DFT results

tantalum vanadium sulfide (Ta3VS10) (space group P4mm, #99), at 1 GPa | vdW-DF-cx | magnetization M 0.0 μ_B/atom
Th2BiPTe2 (space group P-4m2) | SevenNet-0 (machine-learned potential) | bulk elastic modulus 71 GPa
TiPt3SSe7 (space group Pm, #6) | r2SCAN+D3(BJ) | volume per atom 21 Å3/atom
Cu-Al compound CuAl5 (space group P-3m1, #164), under uniaxial strain of -1.5% in the [0001] direction | PBEsol (remark: without LO-TO splitting) | ω_max(Γ) 340 cm⁻¹
titanium sulfide (TiS) (space group Fm-3m, #225) | PW91 | calculated Eg 0.0 eV
ScI3O9 (space group P63, #173) | SevenNet-0 (machine-learned potential) | arithmetic mean of the Voigt and Reuss shear moduli 11.03 GPa | Hill Young's modulus EH 27.56 GPa | elastic stiffness constant C11 40.08 GPa | elastic stiffness constant C12 11.57 GPa | elastic stiffness constant C13 10.90 GPa | elastic stiffness constant C33 23.65 GPa
ordered W0.5Mo0.5Te2 (space group P-6m2, #187) | rVV10 | lowest zone-center optical phonon frequency (negative if imaginary) 21.97 cm⁻¹
GeSi3O8 (space group Cmmm), -2.25% uniaxial strain along [010], other dimensions held | HSE06+D3(BJ) | calculated smallest valence-to-conduction band gap at the same k-point 5.938 eV
Ru-Al compound RuAl4 (space group C2/m, #12), at 10 GPa | LDA | electronic DOS in a window of about ±0.2 eV centered on the Fermi energy 0.288 states/eV per atom
monoclinic ZrO2 (space group P21/c), at 7.5 GPa | PBEsol (remark: without LO-TO splitting) | ω_max(Γ) 744 cm⁻¹ [measured: ZrO2 (monoclinic, P21/c) at ambient pressure: highest zone-centre phonon 753 cm⁻¹ (powder, Raman spectroscopy)]
platinum cobalt nickel silicide (PtCo2NiSi4) (space group Pm, #6) | PBE | volume per atom 13 Å3/atom
ordered Ba0.5Ca0.5ZrO3 (space group Amm2, #38) | PBEsol (remark: doubtful) | harmonic average of the effective mass of holes over crystal directions 1.829 m₀
ordered In0.25Al0.75P0.5As0.5 (space group P3m1, #156), with the lattice vectors of GaAl3P2As2 | HSE06 | calculated Eg 1.5 eV
MgHgSeTe (space group R3m) | PBE | calculated Eg 0.2 eV
L12 FeNi3 (space group Pm-3m) | EAM (force field) | bulk elastic modulus 159 GPa
Mn-Au compound MnAu2 (space group I4/mmm, #139), with the lattice vectors of BeAu2 | LDA | calculated Eg 0.0 eV